Computed values

SevenNet-l3i5 (machine-learned potential) gives Sc2ZrSiO7 in Cm a Hill shear modulus of 36.60 GPa, a Hill Young's modulus EH of 99.23 GPa, a νH of 0.356, a longitudinal sound speed in the polycrystalline material of 6.751 km s⁻¹, a shear sound speed (polycrystalline) of 3.194 km s⁻¹ and a Debye temperature from elastic wave velocities of 449.2 K.
PET-OMat-S (machine-learned potential) gives Ta4ZrN5 in P-6m2 (remark: without LO-TO splitting) a highest phonon wavenumber at q = 0 (without LO–TO splitting) of 601 cm-1.
DFT (PBE) predicts that RhCoAs in Pnma (uniaxially strained by +3.6% along [010], zero transverse strain) (remark: doubtful) has an energy difference ΔE with respect to the unstrained lattice of 13.44 meV/atom.
DFT-LDA gives ordered MoSe0.5Te1.5 in P3m1 (ε_biax = +2.4% in the (0001) plane) (remark: doubtful: the gap is so narrow that the bands may be inverted) a hole conductivity effective mass (directional harmonic mean) of 1.050 m_e.
rev-vdW-DF2 predicts that AlB4N5 in Cm (pressure: 4 GPa) has a cell volume per atom of 8.6 Å^3/atom.
HSEsol gives Sc2O2S (scandium oxysulfide) in P63/mmc (uniaxial strain ε = +1% along [1-100]) a theoretical lowest direct band-gap energy E_dir of 3.678 eV.
WC gives Hf2TiNb4N7 in Imm2 (remark: doubtful: it includes the strain energy of another functional's geometry) a ΔHf of -1.72 eV/atom.
Experimentally, BaTiO3 (tetragonal, P4mm) has a smallest direct gap of 3.13 eV (single crystal, 298 K, from k^2 extrapolation, optical absorption edge). HSE03 gives rhombohedral barium titanate in R3m a theoretical lowest direct band-gap energy E_dir of 4.279 eV.
r2SCAN+rVV10 gives Mg2Ti3O8 in P63mc (in the Mg2Zr3O8 lattice) (remark: doubtful) a hole conductivity effective mass (directional harmonic mean) of 6.555 m_e.
DFT (PBEsol) predicts that MnFe3Pd2Pt2 in P4mm has a mean density of states in a window of roughly ±0.2 eV centred on EF of 0.688 states/eV per atom, a near-EF spin polarization of -49.82 % and a maximum local spin moment of 3.707 Bohr magnetons.
rigid-ion Morse (force field) predicts that SnGe2SiO8 in P-1 (+2% biaxial strain parallel to (001), zero out-of-plane strain) has an energy difference ΔE with respect to the unstrained lattice of 14.43 meV/atom and an average in-plane stress (tensile positive) of 11.23 GPa.
DFT (PBEsol) gives Hf2SnO6 in I4/mmm (at 4 GPa) a cell volume per atom of 10.5 Å^3/atom.
DFT (PBE) predicts that a 2D form of ordered W0.5Mo0.5Te2 (uniaxial strain of +1.5% parallel to the shortest primitive vector) has a hole conductivity effective mass (directional harmonic mean) of 0.523 m_e, an energy difference ΔE with respect to the unstrained lattice of 1.870 meV/atom and a 2D uniaxial stress σ (positive in tension) of 1.156 N/m.
DFT-LDA predicts that Ta3Mo in P4/mmm (-2.25% biaxial strain in the (001) plane, other dimensions held) (remark: without LO-TO splitting) has a highest phonon wavenumber at q = 0 (without LO–TO splitting) of 222 cm-1.
DFT (r2SCAN) gives NiAg11Sn3Sb in Pm a ΔHf of 0.05 eV/atom.
DFT (PBEsol) gives DyNbS4 in I-4m2 (pressure: 3 GPa) a net magnetic moment μ of 0.84 μB/atom.
MACE-MPA-0 (machine-learned potential) gives GaAlPSb in P3m1 a cell volume per atom of 25.4 Å^3/atom.
When Fe3Al (Fm-3m) is measured, the band gap is 0 eV (metallic, no gap). SCAN predicts that D03 triiron aluminide has a theoretical band gap Eg of 0.00 eV.
HSE06@PBE predicts that CaAl2HfO6 in Imm2 has a theoretical lowest direct band-gap energy E_dir of 6.052 eV.
Experimentally, AlN (P63mc) has a volume of 10.43 Å³/atom (diffraction). PET-OMat-S (machine-learned potential) gives AlN (aluminum nitride) in P63/mmc (initial structure: NiAs type) a cell volume per atom of 8.6 Å^3/atom.
DFT (PBE) gives MgCuZn4O6 in P3m1 (at 8 GPa) (remark: doubtful) a mean density of states in a window of roughly ±0.4 eV centred on EF of 0.240 states/eV per atom, a near-EF spin polarization of -25.88 % and a maximum local spin moment of 0.245 Bohr magnetons.
DFT (r2SCAN) predicts that PtNi5 in C2/m has a net magnetic moment μ of 0.70 μB/atom.
PBE+U gives CoGaF5 in Cmcm a unit-cell edge length a of 3.730 angstrom, a length of lattice vector b of 10.04 angstrom and a cell length c of 9.691 angstrom.
DFT (PBE) predicts that InBN2 in R3m (remark: doubtful: the cell is unstable against strain in DFT) has an elastic modulus C11 of -940.7 GPa, an elastic modulus C12 of 1267 GPa, an elastic modulus C13 of 102.1 GPa, an elastic modulus C33 of 503.5 GPa and an elastic modulus C44 of 20.54 GPa.
Experimentally, CrNbO4 (alloy, P42/mnm) has a bulk modulus of 180 GPa. PET-OMat-S+D3(BJ) (machine-learned potential) gives CrNbO4 (chromium niobate) in Cmcm (remark: not the ground state) a bulk modulus of 88 GPa.
DFT (PBEsol) gives a 2D form of ordered As2Se1.5S1.5 (uniaxial strain of +4% parallel to the shortest primitive vector) (remark: doubtful) a conduction band minimum below the vacuum level of 3.68 eV.
DFT (PBE) predicts that Nb3CN2 in C2/m (ε_biax = -2.25% in the (001) plane) has a mean density of states in a window of roughly ±0.4 eV centred on EF of 0.418 states/eV per atom, an energy difference ΔE with respect to the unstrained lattice of 18.96 meV/atom and an average in-plane stress (tensile positive) of -11.79 GPa.
GW (G0W0 from PBE) predicts that RbBiF6 (rubidium hexafluorobismuthate) in R-3 has a theoretical lowest direct band-gap energy E_dir of 6.872 eV.
DFT (PBE) gives ordered Si0.5Ge0.25Sn0.25 in P-4m2 (uniaxial strain ε = +0.8% along [110]) a unit-cell edge length a of 4.133 angstrom, a cell length c of 5.836 angstrom, a density of 4.122 g/cm³, a mean distance to the closest neighbouring atom of 2.501 angstrom, a min. Sn–1NN distance of 2.593 angstrom and a longest Sn–X distance (X = first-shell neighbor) of 2.593 angstrom.
GFN1-xTB (tight binding) gives ordered Si0.1Ge0.9 in R3m a bulk modulus of 70 GPa.
vdW-DF-cx predicts that KHgCl3 in Pm-3m has a νH of 0.364, a longitudinal sound speed in the polycrystalline material of 3.895 km s⁻¹, a shear sound speed (polycrystalline) of 1.802 km s⁻¹ and a Debye temperature from elastic wave velocities of 198.6 K.
DFT (PBEsol) gives LiAgH2O2 in Pma2 (pressure: 6 GPa) a unit-cell edge length a of 5.521 angstrom, a length of lattice vector b of 6.212 angstrom, a density of 5.141 g/cm³, a min. Li–1NN distance of 1.936 angstrom, a longest Li–X distance (X = first-shell neighbor) of 1.936 angstrom and a ΔV/V0 of -13.34 %.